Calculated properties

CsNaPH(11-20) slab [P3m1, No. 156], 15.2 Å film by r²SCAN+D3(BJ) → ionisation energy 2.95 eV
Cs3F2Cl(10-10) slab [P-3m1, No. 164], 3.8 Å film by PBEsol+D3(BJ) → ionisation energy 4.56 eV
In5P3As2(100) slab [C2, No. 5], 9.4 Å film by GGA-PBEsol → ionisation energy 4.75 eV
Y5SbBi4(100) slab [Immm, No. 71], 4.4 Å film by r²SCAN → ionisation energy 4.40 eV
Zr2TiO6(100) slab [P42/mnm, No. 136], 7.1 Å film by HSE → ionisation energy 8.55 eV
CaInO2Cl(100) slab [C2/m, No. 12], 21.6 Å film by vdW-DF-cx → ionisation energy 6.43 eV
Ag2TlAsS4(010) slab [I222, No. 23], 16.9 Å film by HISS (remark: doubtful: the cells may differ in a second way, such as a distortion that only some of them made, so their differences needn't come from the stated change) → ionisation energy 6.29 eV
In2AlGaS3Se, two-dimensional structure by TPSS (remark: doubtful) → ionisation energy 6.27 eV
LaOAt, two-dimensional structure by GGA-PBEsol → ionisation energy 5.95 eV
tin dioxide (SnO2) [Fd-3m, No. 227], (001)-oriented surface, 4.5 Å film by LAK → ionisation energy 6.59 eV [experimental value: SnO2 (rutile, P42/mnm): ionisation energy = 8.5 eV]
3R-tungsten disulfide [R3m, No. 160], two-dimensional structure, 4 layers by LDA+SOC (remark: doubtful) → ionisation energy 5.43 eV [experimental value: WS2 (R3m): ionisation energy = 5.74 eV (film, 1 layer)]
AlBNP(11-20) slab [P3m1, No. 156], 6.3 Å film by LDA → ionisation energy 5.45 eV
CsHO(100) slab [Pnma, No. 62], 4.4 Å film by r²SCAN+rVV10 → ionisation energy 3.79 eV
Hg2Zn2STe3 [Cm], (010) surface, 10.8 Å film by HSE → ionisation energy 5.71 eV
BeZn4Se3Te2(100) slab [Imm2, No. 44], 6.1 Å film by LDA → ionisation energy 5.52 eV
Ca2AsH(100) slab [P4/nmm, No. 129], 10.9 Å film by r²SCAN → ionisation energy 2.99 eV